Calculations on BrInTe (Pnnm, orthorhombic) with r2SCAN+rVV10 yield a mean electron effective mass of 0.25 m_e.

Calculations on Cl$_{4}$K (I4$_{1}$/amd, tetragonal) with r2SCAN+rVV10 yield a volume of 28.6 Å³/atom.

With rev-vdW-DF2, we obtain for Bi$_{2}$BrISr$_{2}$ (P4/nmm, tetragonal) a volume of 33.7 Å³/atom.

With a calculation of effective masses (r2SCAN on HSE06's structure, without spin-orbit coupling), we obtain for BaInLaTe$_{3}$ (Imm2, orthorhombic) an electron mass in the lightest direction of 0.41 mₑ, an electron mass in the heaviest direction of 2.18 mₑ, a density-of-states mass of the electrons of 1.54 mₑ, an electrons' distance to the next band at their edge of 0.89 eV, an electrons' least distance to the next band, among the states near their edge of 0.40 eV and a mean hole mass of 0.39 mₑ.

With r²SCAN, we obtain for Cs$_{2}$O$_{13}$W$_{3}$Y$_{2}$ (C2/c, monoclinic) a volume of 21.3 Å³/atom.

Calculations on As$_{3}$Sn$_{4}$ (R-3m, rhombohedral) with r²SCAN yield a phonon-limited resistivity at 300 K of 22.1 μΩ cm. Measurements on it find a resistivity of 34 μΩ cm (single crystal, in the basal plane, 300 K, four-probe).

With r2SCAN with spin-orbit coupling, we obtain for TlPb3Se3F (P3m1) a share of the conduction edge's spins on one axis in r2SCAN of 80 %, a spin splitting at the conduction edge in r2SCAN of 35 meV, a share of the valence edge's spins on one axis in r2SCAN of 50 %, a spin splitting at the valence edge in r2SCAN of 145 meV and a Rashba coefficient of the conduction edge in r2SCAN of 0.90 eV Å.

Calculations on Al$_{2}$InRbTe$_{4}$ (I422, tetragonal) with r²SCAN yield an electronic permittivity of 8.10.

With an independent-particle absorption spectrum (r2SCAN+rVV10, shifted to HSE06's gap), we obtain for TlBiS$_{2}$ (thallium bismuth sulfide) (R3m, rhombohedral) (gap: HSE06, wavelength: 589, thickness: 500) a calculated height of the onset of absorption above the band gap of 0.56 eV, a spread of the onset of absorption between polarisations of 0.59 eV, an absorption coefficient at 589 nm of 3.33 per μm, a limiting solar efficiency of a film 500 nm thick of 21.3 %, a refractive index at 589 nm of 4.51 and a birefringence at 589 nm of 0.392.

Calculations on TiH$_{2}$ (titanium hydride) (P6$_{3}$mc, hexagonal) with PBE yield a volume of 7.4 Å³/atom. When TiH2 (Fm-3m) is measured, the volume is 7.25 Å³/atom (diffraction).

With PBE, we obtain for AlB$_{2}$Li$_{2}$ (R-3m, rhombohedral) a net magnetic moment of 0.00 μB/atom.

Calculations on BiPS$_{3}$Se (P-1, triclinic) with PBEsol, on the structure from r2SCAN+D4, of the electrons alone yield a refractive index in PBEsol of 2.776 and a birefringence in PBEsol of 0.723.